Calculated properties

[r2SCAN+rVV10] rhombohedral SnSb₂Te₄ (space group R3̄m), Ta dopant on a Sn site, 1/4 substitution: unit cell dimension a = 4.334 angstrom, lattice parameter c = 41.52 angstrom, average bond length at the dopant site (6 nearest neighbors) = 2.875 angstrom, volumetric strain based on volume per atom = -1.285 %
[SG4] monoclinic CaAuZn₃ (space group C2/c), neutral Au vacancy, periodic cell with 30 atoms: density of states within about 0.4 eV of the Fermi energy = 0.452 states/eV per atom
[HSE] monoclinic WAlO₄ (space group C2/m), Pt dopant on an Al site, 1/8 substitution: theoretical maximum bandgap in the neighbourhood of the Fermi energy = 0.945 eV, theoretical energy of the lowest unoccupied state relative to the highest occupied state = 0.666 eV, cell spin magnetic moment = 0.999 μB, maximum atom-resolved spin moment = 0.406 μB
[MACE-MPA-0+D3(BJ) (machine-learned potential)] cubic LiCaCoH₆ (space group F4̄3m): volume = 8 Å3/atom
[GGA-PBEsol] Sc4Pt3Ag (space group R-3m), neutral Pt vacancy (14-fold site), 32-atom cell, from the pure elements: formation enthalpy = 2.7 eV
[vdW-DF3-opt1] YNbN2 (space group Pnma), (010) surface, 6.5 Å film: density of states within about 0.2 eV of the Fermi energy = 0.507 states/eV per atom
[MS2] tetragonal HfGeO₄ (space group I4₁/amd): volume = 11 Å3/atom; vs expt.: HfGeO4 (I41/a): volume = 10.34 Å³/atom (diffraction)
[r2SCAN+rVV10] tetragonal Sc₂HfIn₃ (space group P4/mmm): volume = 22 Å3/atom
[GGA-PBEsol] orthorhombic Ta₁₂RhAuSb₂ (space group Pmm2): volume = 18 Å3/atom
[MACE-MPA-0 (machine-learned potential)] tetragonal MnFeAu₈Zn₆ (space group I4/mmm): formation energy from the elements = -0.1 eV atom⁻¹
[SOGGA11] trigonal Ta₂NbSi₃C₆ (space group P3m1), N dopant on a C site (site 6 of 6), 1/24 substitution: density of states within about 0.4 eV of the Fermi energy = 0.178 states/eV per atom
[GGA-PBEsol] YZrZn (space group Cmcm): density of states within about 0.4 eV of the Fermi energy = 0.827 states/eV per atom